Calculated properties

chalcopyrite AgGaSe2 (space group I-42d), (110) surface, 4.2 Å film by HSE06@PBE => computed smallest direct gap 3.353 eV [observed: bulk AgGaSe2 (I-42d): band gap 1.7 eV (optical absorption edge)]
HgZnSe2 (space group P3m1), (11-20) surface, 6.3 Å film by PBE+D3(BJ) => computed smallest direct gap 1.464 eV
chalcopyrite AgGaS2 (space group I-42d) by HSE06@PBE => computed smallest direct gap 2.210 eV [observed: band gap 2.67 eV (powder, UV-visible diffuse reflectance)]
Cs2CdF4 (cesium cadmium fluoride) (space group I4/mmm), (001) slab, film 7.4 angstroms in thickness by vdW-DF-cx => computed smallest direct gap 4.246 eV
(11-20) ordered AgCl0.5Br0.5 surface (space group R-3m), film 5.9 angstroms in thickness by PBEsol => computed smallest direct gap 0.668 eV
MgHg2Te3 (magnesium mercury telluride) (space group I-4m2), (100) slab, film 9.2 angstroms in thickness by HSE06@PBE => computed smallest direct gap 1.662 eV
akimotoite (MgSiO3) (space group R-3), (10-11) slab, film 15.6 angstroms in thickness by HSE06@PBE => computed smallest direct gap 5.162 eV [observed: bulk MgSiO3 (enstatite, Pbca): band gap 8.8 eV (300 K, normal-incidence specular reflectance)]
(100) ordered Ge0.8Si0.2 surface (space group C2/m), slab thickness 11.5 Å, H-passivated by LDA => computed smallest direct gap 1.177 eV [observed: Ge0.8Si0.2 (hexagonal (lonsdaleite, 2H) random alloy, P63/mmc): band gap 0.57 eV (nanostructure, 4 K, photoluminescence)]
BaTlSiH (space group P3m1) by PBEsol => computed smallest direct gap 0.218 eV
(11-20) ordered CdS0.6Se0.4 surface (space group R3m), film 8.5 angstroms in thickness by PBE => computed smallest direct gap 1.519 eV
Ta2O5 (space group Cmmm) by revPBE => computed smallest direct gap 2.720 eV [observed: Ta2O5 (Amm2): band gap 4.0 eV (powder, diffuse reflectance)]
2H-WTe2 (space group P63/mmc), 2D slab, N = 2 layers by PBE+rVV10L => computed smallest direct gap 1.045 eV
NaMgF3 (sodium magnesium fluoride) (space group Pnma), (001) slab, film 10.7 angstroms in thickness by rev-vdW-DF2 => computed smallest direct gap 5.911 eV
(010) brannerite CdV2O6 surface, film 7.1 angstroms in thickness by PBE => computed smallest direct gap 2.341 eV
ZrSnS4 (zirconium tin sulfide) (space group P2/m), 2D slab, number of layers: 1 by optB88-vdW => computed smallest direct gap 0.790 eV
PbGePBr (space group Pmn21), 2D slab, N = 2 layers by LDA => computed smallest direct gap 0.895 eV